Ba2O9V3 (No. 4); PET-OMat-S (machine-learned potential); volume 15.9 Å³/atom; vs observed: volume = 14.70 Å³/atom (diffraction)
HfScZr3 (No. 8), (001) plane strained biaxially by +2.4%; PET-OMat-S (machine-learned potential); volume 23.6 Å³/atom
O5SSbScZn2 (No. 1); r²SCAN+rVV10; volume 12.3 Å³/atom
MoW5 (No. 164); r²SCAN+SOC; volume 15.9 Å³/atom
triiron nitride (Fe3N) (No. 182); optB86b-vdW; volume 9.9 Å³/atom; vs observed: volume = 10.58 Å³/atom (diffraction)
Br2CoF2K2 (No. 12), (001) plane strained biaxially by +2%; r²SCAN+rVV10 (remark: doubtful: the cell isn't fully relaxed); volume 22.2 Å³/atom
GeN8Sn3Zn4 (No. 1), pressurized to 15 GPa; PBEsol+D3; volume 11.9 Å³/atom
AuInLiY (No. 216); vdW-DF; volume 21.0 Å³/atom
rock-salt scandium monoselenide, (001) plane strained biaxially by +2%; HSE12s; volume 20.7 Å³/atom; vs observed: unstrained ScSe (Fm-3m): volume = 20.09 Å³/atom (diffraction)
TlCu3S2 (C2/m); LDA; volume 16.6 Å³/atom
CaBiSe3 (C2/m); LDA; volume 29.6 Å³/atom
NbTa2W5 (No. 139); rMS-RPBEl; volume 16.4 Å³/atom
Ti2Nb2VFe (C2/m); GGA-PBEsol; volume 15.6 Å³/atom
Ag2Cu2Te4Ti (No. 121); r²SCAN; volume 26.6 Å³/atom
VPd3 (Pm-3m), +2.4% biaxial strain in the (111) plane; optB88-vdW (remark: not the ground state); volume 15.2 Å³/atom; vs observed: unstrained VPd3 (I4/mmm): volume = 14.34 Å³/atom (diffraction)
NiAs-type magnesium selenide; r²SCAN+SOC; volume 20.6 Å³/atom
LaSi2Zn2 (No. 123); r²SCAN; volume 18.7 Å³/atom
InGa2Al3Sb6 (P3m1), -1% biaxial strain in the (11-20) plane; HSE; volume 29.7 Å³/atom
Rb2LiLuF6 (Fm-3m); PET-MAD-S 1.6 (machine-learned potential); volume 15.0 Å³/atom
nickel digermanide (NiGe2) (No. 225); GGA-PBEsol; volume 15.2 Å³/atom
IrNi (No. 123); r²SCAN+rVV10; volume 12.3 Å³/atom
ordered Sn0.8Ge0.2Se (No. 79); SevenNet-l3i5 (machine-learned potential); volume 27.2 Å³/atom
BaCaSiS4 (P21/m); GGA-PBEsol; volume 23.9 Å³/atom
In2Ga2AsSb3 (Cm), at 3 GPa; HSE; volume 28.8 Å³/atom
MgNi4Ti (No. 216); LDA; volume 11.9 Å³/atom
Al2CuTi3 (No. 6); GGA-PBEsol; volume 15.3 Å³/atom
Cd2Rb2SnTe4 (No. 12); LDA; volume 33.6 Å³/atom
PtRh2Ru (No. 119), under uniaxial strain of +1% in the [001] direction; HSE; volume 13.8 Å³/atom
ordered Cd0.25Hg0.75Te (No. 160), pressurized to 0.5 GPa; LDA; volume 33.5 Å³/atom
ordered Sc0.5In0.5N (No. 166), pressurized to 5 GPa; GGA-PBEsol; volume 11.6 Å³/atom
In3Rh2 (No. 164), under uniaxial strain of -0.8% in the [0001] direction; SCAN+rVV10; volume 18.7 Å³/atom
Ag4PdRh (No. 47); r²SCAN; volume 16.2 Å³/atom